Calculated properties

Formula & Symmetry & Case & Theory & Remark & Result & measured \\
\hline
MoN2 & P-6m2 & N-site Cl & the study of a defect (r²SCAN, against HSE06's band edges) & - & defect formation energy E_f (EF at midgap, most favorable chemical potentials) 6.98 eV & - \\
SnRh4Sb3 & Pm & - & r²SCAN & - & net magnetic moment μ 0.0 μ_B/atom & - \\
Al2InP3 & Cc & - & HSE06+D3 & - & calculated direct gap Eg^dir 2.45 eV; calculated band gap in the presence of spin-orbit coupling 2.23 eV; crystal density 3.40 g/cc; formation energy with respect to competing phases 3 meV/atom & - \\
Al2Mg2EuN4 & Cm & - & r²SCAN+rVV10 & - & formation energy from the elements -1.3 eV/atom & - \\
Cd5Te4Se & P3m1 & interstitial Be & r²SCAN+rVV10 & with one Cd atom pushed out of its site, with the framework broken & binding energy of an extra beryllium atom to the host lattice -1.60 eV & - \\
chalcopyrite MgSnAs2 & I-42d & (110) surface & r²SCAN & - & r2SCAN molecular adsorption energy of CO2 -0.45 eV & - \\
orthorhombic CaTiO3 & Pnma & - & HSEsol & - & formation energy from the elements -3.4 eV/atom & formation enthalpy -1661 kJ/mol, or -3.4423 eV/atom (perovskite, 298.15 K) \\
V2Ta Laves phase (210) & Fd-3m & - & LDA & - & E_vac − EF 4.1 eV & - \\
Al32C & Pm-3m & spin-paired calculation & r²SCAN & - & crystal density 2.83 g/cc; cohesive energy of the solid 3.68 eV/atom; D(EF) 0.377 per eV per atom & - \\
ordered GeTe0.8Se0.2 & I4/mmm & - & r²SCAN+rVV10 & - & bulk elastic modulus 54 GPa & GeTe0.8Se0.2 (alloy, R3m): bulk modulus 45 GPa (synchrotron powder XRD in a diamond anvil cell) \\
ZrSc3N4 & Cmmm & temperature: 1800, phases: crystal & r²SCAN & - & V_cryst (AIMD, 1800 K) 12.18 Å³/atom & - \\
Pd13S2 & P-1 & - & r²SCAN & - & net magnetic moment μ 0.0 μ_B/atom & - \\
Ni2V2O7 & C2/m & - & r²SCAN+U & - & formation energy from the elements -1.9 eV/atom & - \\
CdAg2SiTeS3 & Cm & Ag-site Ru & the study of a defect (r²SCAN, against HSE06's band edges) & - & defect formation energy E_f (EF at midgap, most favorable chemical potentials) 2.56 eV & - \\
ZnGaAlS4 & I-4 & - & HSE06 & - & calculated direct gap Eg^dir 4.08 eV; calculated band gap in the presence of spin-orbit coupling 4.05 eV & - \\
KCuO & I4/mmm & - & r²SCAN+U & - & bulk elastic modulus 36 GPa & - \\
BaCa(O2)2 & P4/mmm & - & r²SCAN & - & crystal density 4.57 g/cc; formation energy with respect to competing phases 170 meV/atom; cohesive energy of the solid 4.52 eV/atom & - \\
CuGe12Si16P3 & P1 & - & HSE06 with spin-orbit coupling & - & difference between the direct and fundamental band gaps (HSE06+SOC) 0.21 eV; Eg(HSE06) − Eg(HSE06+SOC) 0.02 eV & - \\
ordered Mg0.75Zn0.25S & Pmn2_1 & - & r²SCAN & - & crystal density 2.53 g/cc; formation energy with respect to competing phases 24 meV/atom; cohesive energy of the solid 3.77 eV/atom & - \\
alpha-Zn2V2O7 & C2/c & - & the study of doping limits (r²SCAN, against HSE06's band edges) & - & CBM energy minus n-type Fermi-level pinning energy -0.03 eV; VBM-referenced Fermi energy at the hole-doping limit 1.47 eV; minimum of the electron and hole doping limits -0.03 eV & - \\
Bi2TiO5 & Cmc21 & - & r²SCAN0 & - & net magnetic moment μ 0.0 μ_B/atom & - \\
TiO2-II (010) & - & - & r²SCAN & - & surface formation energy 1.1 J m-2 & TiO2 (rutile, P42/mnm): mean surface energy 2.2 J/m² (calorimetry) \\
Sr3Ru2O7 & I4/mmm & - & r²SCAN & - & elongation of the Wulff shape 1; flatness of the Wulff construction 1.355; fractional area of the dominant set of symmetry-equivalent faces on the Wulff polyhedron 40 %; ⟨γ⟩_Wulff 0.98 J m-2; formation energy ΔEf for a 5 nm crystallite -2.117 eV/atom; Wulff crystal sphericity 0.88 & - \\
IrSbTe & P213 & - & r²SCAN & - & crystal density 10.94 g/cc; formation energy with respect to competing phases -89 meV/atom; cohesive energy of the solid 4.46 eV/atom & density 11.2 g/cm³ (pyrite type, 298 K, ordered, X-ray density) \\
Ta2MgN3 (11-20) & P6_3/mcm & - & LDA & - & E_vac − EF 3.7 eV & - \\
Li2TeCl6 & P321 & - & HSE06 with spin-orbit coupling & - & calculated energy gap 3.3 eV & - \\
PbPt7(SO4)8 & P-1 & - & r²SCAN & - & clamped-ion permittivity ε∞ computed with the r2SCAN functional 3.26 & - \\
hexagonal PdTe & - & - & PBEsol & - & calculated energy gap 0.0 eV & band gap 0 eV (a metal, no gap) \\
Ti16Ge8Si24C & P1 & spin-paired calculation & r²SCAN & - & mean atomic volume 14 Å³/atom & - \\
Al3Zr3C5 & P6_3/mmc & - & PBEsol & - & bulk elastic modulus 206 GPa & bulk modulus 202 GPa (ceramic) \\
LiLa2SbO6 & P21/c & - & HSE06 & - & calculated energy gap 6.0 eV & - \\
MoHf2C3 & P-3m1 & - & LDA & - & mean atomic volume 11 Å³/atom & - \\